First-principles data

r2SCAN+U gives orthorhombic vanadium(III) phosphate [Cmcm, No. 63] a volume of 11 Å³/atom. In experiments on VPO4 (Cmcm), the volume is 10.65 Å³/atom (diffraction).
DFT (PBE) gives L12 YPd$_3$ [Pm$\bar{3}$m, No. 221] a volume of 18 Å³/atom. In the lab, YPd3 (Pm-3m) shows a volume of 16.83 Å³/atom (diffraction).
r2SCAN meta-GGA gives CaPt(CN)$_2$ [Cmcm, No. 63] a volume of 17 Å³/atom.
r2SCAN meta-GGA gives Sr2BiCoO6 [P-1] a volume of 13 Å³/atom.
PBE+U gives Na$_2$CoF$_6$ [P4$_2$/mnm, No. 136] a volume of 14 Å³/atom.
r2SCAN meta-GGA gives TlNbO$_4$ [P2/c, No. 13] a volume of 13 Å³/atom.
rev-vdW-DF2 gives TaOsSb [F-43m] a volume of 20 Å³/atom.
r2SCAN+U gives CrVF$_4$ [P2$_1$/c, No. 14] a volume of 12 Å³/atom.
r2SCAN meta-GGA gives KSrZr$_2$F$_{11}$ [Immm, No. 71] a volume of 16 Å³/atom.
r2SCAN meta-GGA gives TiW$_4$C$_5$ [R$\bar{3}$m, No. 166] (no spin) a volume of 10 Å³/atom.
r2SCAN meta-GGA predicts that Mg$_2$Au$_5$ [C2/m, No. 12] has a volume of 17 Å³/atom.
r2SCAN+U predicts that CoMn3O4 [I-42m] has a volume of 13 Å³/atom.
r2SCAN meta-GGA predicts that Lu4Ir7Si6 [Im-3m] has a volume of 16 Å³/atom.
DFT (PBE) gives Cs$_2$Au$_3$S$_2$Cl [R$\bar{3}$m, No. 166] a volume of 36 Å³/atom.
HSE06 hybrid DFT gives RbPtIn$_3$Pb [Pmm2, No. 25] a volume of 34 Å³/atom.
DFT (PBE) gives Li$_7$CuGe$_2$ [R$\bar{3}$m, No. 166] a volume of 15 Å³/atom.